{"formula": "MoZnBa₂O₆", "sg": "#225", "case": "under biaxial strain of -0.75% in the (001) plane", "xc": "PBEsol", "computed Eg^dir [eV]": 2.386}
{"formula": "AlGa₅N₆", "sg": "#146", "case": "+1.6% uniaxial deformation along [0001], cell otherwise fixed", "xc": "HSE06@PBE", "computed Eg^dir [eV]": 3.141}
{"formula": "HgZnS2", "sg": "P3m1", "xc": "LAK", "computed Eg^dir [eV]": 0.977}
{"formula": "BAlN₂", "sg": "#156", "xc": "GW (G0W0@LDA)", "computed Eg^dir [eV]": 6.708}
{"formula": "MgCaNH", "sg": "#119", "case": "fixed CaMgNF cell", "xc": "mBJ", "computed Eg^dir [eV]": 2.804}
{"formula": "ZnMgPI", "sg": "#156", "case": "under biaxial strain of +1.6% in the (0001) plane", "xc": "AM05", "computed Eg^dir [eV]": 1.000}
{"formula": "ordered WS₁.₇₅Se₀.₂₅", "sg": "#156", "case": "under biaxial strain of -0.5% in the (0001) plane", "xc": "GFN1-xTB (tight binding)", "computed Eg^dir [eV]": 1.577}
{"formula": "CdSrBaAs₂", "sg": "#156", "case": "fixed BaSrZnAs₂ cell", "xc": "PBEsol", "remark": "doubtful: the gap is so narrow that the bands may be crossed or inverted", "computed Eg^dir [eV]": 0.023}
{"formula": "ordered InSe₀.₂₅S₀.₇₅", "sg": "#1", "case": "under biaxial strain of +1.5% in the (001) plane", "xc": "HSE06@PBE", "computed Eg^dir [eV]": 2.142}
{"formula": "Mo₂W₂S₇Se", "case": "two-dimensional (2D) nanosheet, biaxial in-plane strain ε = +2%", "xc": "GLLB-SC", "computed Eg^dir [eV]": 1.916}
{"formula": "BaPSe₃", "sg": "#14", "case": "+0.8% strain applied along the [001] axis", "xc": "HSE06@PBE", "computed Eg^dir [eV]": 3.106}
{"formula": "Na3ScCl6", "sg": "P21/c", "case": "-2.4% biaxial strain in the (001) plane, other dimensions held", "xc": "HSE06", "computed Eg^dir [eV]": 5.733}
{"formula": "ScPO4", "sg": "I-4", "case": "+2.4% biaxial strain in the (001) plane, other dimensions held", "xc": "PBEsol", "computed Eg^dir [eV]": 4.901}
{"formula": "monoclinic CsHSO₄", "case": "-1.6% strain applied along the [100] axis", "xc": "HSE06@PBE", "computed Eg^dir [eV]": 7.578}
{"formula": "ordered Zn₀.₅Cd₀.₅Se", "sg": "#156", "case": "under biaxial strain of +2.4% in the (0001) plane", "xc": "HSE06", "computed Eg^dir [eV]": 1.678, "measured": "unstrained Zn0.5Cd0.5Se (alloy, F-43m): band gap 2.1 eV (experimental value quoted from Adachi's 2009 compilation)"}
{"formula": "ordered MoS₁.₅Se₀.₅", "case": "two-dimensional (2D) nanosheet", "xc": "r²SCAN", "computed Eg^dir [eV]": 1.702}
{"formula": "Hf5SiN8", "sg": "R-3m", "case": "at 15 GPa", "xc": "PBEsol", "computed Eg^dir [eV]": 1.036}
{"formula": "Ti₂HfSr₃O₉", "sg": "#123", "case": "under biaxial strain of +0.8% in the (110) plane", "xc": "HSE06", "computed Eg^dir [eV]": 3.574}
{"formula": "Pb2SnTiO6", "sg": "R3m", "case": "-2% biaxial strain in the (0001) plane", "xc": "HSE06", "computed Eg^dir [eV]": 4.199}
{"formula": "LaNaAsI", "sg": "#123", "xc": "GW (G0W0@PBE)", "computed Eg^dir [eV]": 0.263}
{"formula": "SnHfSr₂O₆", "sg": "#12", "xc": "HSE06@PBE", "computed Eg^dir [eV]": 5.689}
{"formula": "CsCl-type CsBr", "sg": "Pm-3m", "case": "at 3 GPa", "xc": "HSE06@PBE", "computed Eg^dir [eV]": 5.851, "measured": "CsBr (CsCl type, Pm-3m) at ambient pressure: band gap 7.3 eV (mostly low-temperature values)"}
{"formula": "ordered Ge₀.₅Si₀.₅O₂", "sg": "#4", "case": "under biaxial strain of -3.6% in the (100) plane", "xc": "HSE06", "computed Eg^dir [eV]": 5.778}
{"formula": "Al₂ScLaO₆", "sg": "#155", "xc": "PBEsol", "computed Eg^dir [eV]": 3.820}
{"formula": "ordered Mg₀.₅Zn₀.₅O", "sg": "#123", "case": "+3% strain applied along the [110] axis", "xc": "GW (G0W0@PBEsol)", "computed Eg^dir [eV]": 4.443, "measured": "Mg0.5Zn0.5O (alloy, P63mc): band gap 4.5 eV (film)"}
{"formula": "Th₂N₂Se", "sg": "#139", "xc": "HSE03", "computed Eg^dir [eV]": 2.469}
{"formula": "α-GeSe", "sg": "#62", "case": "under biaxial strain of -2.4% in the (100) plane", "xc": "LDA", "remark": "doubtful: the gap is so narrow that the bands may be crossed or inverted", "computed Eg^dir [eV]": 0.483, "measured": "unstrained GeSe (orthorhombic layered, Pnma): smallest direct gap 1.21 eV (300 K, photoreflectance)"}
{"formula": "CaLiSb", "sg": "#129", "case": "+3% (001) biaxial strain, out-of-plane dimension fixed", "xc": "HSE06", "computed Eg^dir [eV]": 1.605}
{"formula": "Ga₆AsN₅", "sg": "#157", "case": "under biaxial strain of -1.2% in the (0001) plane", "xc": "HSE06@PBE", "computed Eg^dir [eV]": 2.111}
{"formula": "CuPt-ordered In₀.₅Al₀.₅P", "case": "under biaxial strain of -2.4% in the (0001) plane", "xc": "PBEsol", "computed Eg^dir [eV]": 1.508, "measured": "In0.5Al0.5P (alloy, F-43m): smallest direct gap 2.61 eV (film, 6e+17 carriers per cm³, p-type cladding layer in laser structure, photoreflectance)"}
{"formula": "Sb₂Te₃", "case": "two-dimensional (2D) nanosheet", "xc": "HSE06", "remark": "doubtful", "computed Eg^dir [eV]": 1.287}
{"formula": "InLaO₃", "sg": "#167", "case": "+1% strain applied along the [0001] axis", "xc": "RPBE", "computed Eg^dir [eV]": 3.130}